Simulation summary

- Sr3CaS4 (space group Pm-3m): PBEsol maximum phonon frequency at Γ (simulation cell) 232.1 cm-1, Poisson's ratio νH in the Hill approximation 0.232, polycrystalline longitudinal sound velocity 5.430 km/s, transverse elastic wave velocity in the polycrystal 3.208 km/s, Debye temperature from elastic constants 359.0 K
- tetragonal HgTe (space group P4₂/mnm), biaxial ε∥ = +1%, (001) plane: SevenNet-0 (machine-learned potential) (remark: without LO-TO splitting) top zone-centre optical mode 123 cm-1 [observed: HgTe (zinc blende, F-43m): highest zone-centre phonon = 116 cm⁻¹ (film, 1.5 K, resonant Raman scattering)]
- tetragonal Pt₂Al (space group I4/mmm): PBEsol basal-plane ρλ 8.914 10⁻¹⁶ Ω m², ρ × λ parallel to the c axis 8.453 10⁻¹⁶ Ω m²
- hexagonal Hf₄AuGaN₂ (space group P-6m2): HISS+SOC electronic density of states near the Fermi level (within about 0.2 eV) 0.267 states/eV per atom